GGA-PBEsol run on tetragonal intermetallic AgPt (P4/nmm, no. 129), 4 + 4 superlattice finished: volume = 15.7 Å³/atom
GGA-PBEsol run on tetragonal bismuth tantalum selenide BiTaSe₄ (I4₁/a, no. 88) finished: volume = 26.8 Å³/atom
GAM run on tetragonal palladium silver telluride Pd₅AgTe (P4/mmm, no. 123) finished: volume = 18.3 Å³/atom
optB86b-vdW run on hexagonal strontium palladium silicide SrPdSi (P6₃/mmc, no. 194) finished: volume = 23.3 Å³/atom
r2SCAN meta-GGA run on trigonal SiC (P3m1, no. 156), -3% uniaxial strain along [11-20] finished: volume = 10.1 Å³/atom; vs lab value: unstrained SiC (27-layer polytype, R3m): volume 10.34 Å³/atom (diffraction)
optB88-vdW run on LiZrPtGa (F-43m) finished: volume = 15.9 Å³/atom
r2SCAN meta-GGA run on V10CuAg (C2/m) finished: volume = 13.4 Å³/atom
PET-OMAD-S (machine-learned potential) run on tetragonal strontium calcium gold antimonide SrCa₃Au₂Sb₂ (P4̄m2, no. 115) finished: volume = 26.2 Å³/atom
N12 run on orthorhombic cobalt silicide Co₅Si (Amm2, no. 38) finished: volume = 10.4 Å³/atom
OFR2 run on orthorhombic intermetallic Ca₂Au₃Ga (Pmm2, no. 25) finished: volume = 21.6 Å³/atom
GGA-PBEsol run on Hf3TiO8 (P-43m) finished: volume = 10.6 Å³/atom
r2SCAN+D3(BJ)-ATM run on monoclinic barium calcium tantalum selenide Ba₂CaTaSe₆ (C2/m, no. 12) finished: volume = 28.7 Å³/atom